HfTa2C3 (P-3m1)
functional: PBE
volume: 11.4 Å³/atom

Sn2SbBr (R-3m, no. 166)
functional: PBE
volume: 32.3 Å³/atom

BiSbSTe2 (C2/m, no. 12)
functional: PBE
volume: 33.7 Å³/atom

bismuth phosphide (BiP) (R3m, no. 160)
functional: PET-OMAD-S (machine-learned potential)
volume: 24.9 Å³/atom

BaPbRuSnO6 (I-4, no. 82)
functional: PBE
volume: 13.8 Å³/atom

In2PAs (Pmn21)
functional: PET-OMat-S (machine-learned potential)
volume: 28.0 Å³/atom

rutile GeO2 (P42/mnm)
functional: rigid-ion Morse (force field)
volume: 9.4 Å³/atom
expt.: volume 9.21 Å³/atom (diffraction)

Bi2InSbTe6 (Cm, no. 8)
functional: PBE+D3(BJ)
volume: 32.4 Å³/atom

KNaSe (F-43m)
functional: r2SCAN
volume: 32.3 Å³/atom
expt.: KNaSe (Pnma): volume 28.00 Å³/atom (diffraction)

K4BiSbO5 (Amm2, no. 38)
functional: PBE
volume: 23.0 Å³/atom

HfZrS6 (Pm, no. 6)
functional: PBE+D3(BJ)
volume: 20.0 Å³/atom

Pd (Fm-3m)
functional: vdW-DF-cx
volume: 14.6 Å³/atom
expt.: volume 14.71 Å³/atom (diffraction)